MACE-MPA-0 (machine-learned potential) gives trigonal Pb$_3$SeTe$_2$ (P$\bar{3}$m1, no. 164) (at 1 GPa) a V/N of 32.9 Å³/atom.

DFT (PBEsol) gives trigonal Hf$_2$ZrO$_6$ (P$\bar{3}$m1, no. 164) (at 2.5 GPa) a calculated minimum direct energy gap of 3.670 eV.

MACE-MPA-0+D3(BJ) (machine-learned potential) predicts that a two-dimensional crystal of SnCdSe$_2$ (+1.5% uniaxial strain along a shortest lattice vector) has an energy relative to the unstrained structure of 0.821 meV per atom and a uniaxial stress (tension positive) of 0.307 N/m.

DFT (PBEsol) predicts that Ba3O2Se (P-3m1) has a single-crystal elastic constant C13 of 41.47 GPa, a single-crystal elastic constant C33 of 95.31 GPa, a single-crystal elastic constant C44 of 38.27 GPa, a Poisson's ratio (Voigt–Reuss–Hill average) of 0.287, a v$_L$ (polycrystal) of 4.132 km/s and a transverse sound velocity v$_t$ of the polycrystalline aggregate of 2.258 km/s.

DFT (PBE) predicts that AgBiO2 (P4mm) (at 3 GPa) has a V/N of 15.5 Å³/atom.

DFT (PBE) gives rock-salt InN (remark: doubtful) an electronic density of states near the Fermi level (within about 0.4 eV) of 0.026 states/eV per atom.

r2SCAN meta-GGA predicts that Fe3Al (Fm-3m) (at 10 GPa) (remark: doubtful) has a V/N of 11.4 Å³/atom.

LDA (VWN) gives monoclinic HfS$_3$ (P2$_1$/m, no. 11) (+4.5% biaxial strain in the (001) plane) a calculated band gap E$_g$ of 0.98 eV. Experiment gives unstrained HfS3 (P21/m) a band gap of 1.95 eV.

DFT (PBE) gives cubic MnPtNiGa (F$\bar{4}$3m, no. 216) a unit-cell edge length a of 6.041 Å, a ρ$_{calc}$ of 11.40 g/cc and a mean NN distance of 2.616 Å.

PBE+D3(BJ) gives trigonal HfSSe (P3m1, no. 156) (+1% uniaxial strain along [11-20]) an average Poisson strain of -0.181 %.

PBE+U gives hexagonal Eu$_3$Ga$_2$Al$_3$ (P6$_3$/mmc, no. 194) a unit-cell edge length a of 5.685 Å and a c-axis lattice parameter of 14.15 Å.

DFT-LDA gives η2-AlCu (+2.4% biaxial strain in the (001) plane) a longest Al–neighbour distance in the first coordination sphere of 2.965 Å and a relative change in the (001) interplanar spacing of -1.732 %.

SevenNet-0+D3(BJ) (machine-learned potential) gives trigonal Ba$_3$ZrHf$_2$O$_9$ (P$\bar{3}$m1, no. 164) a bulk modulus K of 165 GPa.

DFT-LDA predicts that orthorhombic B$_4$N$_3$P (Pmm2, no. 25) (remark: doubtful: it includes the strain energy of another functional's geometry) has an E$_f$ of -0.68 eV per atom.

DFT (PBE) predicts that tetragonal Sr$_2$TiPbO$_6$ (I4/m, no. 87) (remark: doubtful) has a m$_h$* (harmonic average over directions) of 2.342 m0.

MACE-MPA-0 (machine-learned potential) predicts that rhombohedral Cd$_2$In$_3$GaO$_8$ (R$\bar{3}$m, no. 166) has a single-crystal elastic constant C44 of 41.81 GPa, a Poisson's ratio (Voigt–Reuss–Hill average) of 0.342, a v$_L$ (polycrystal) of 5.410 km/s, a transverse sound velocity v$_t$ of the polycrystalline aggregate of 2.652 km/s and a Debye temperature from elastic wave velocities of 369.8 K.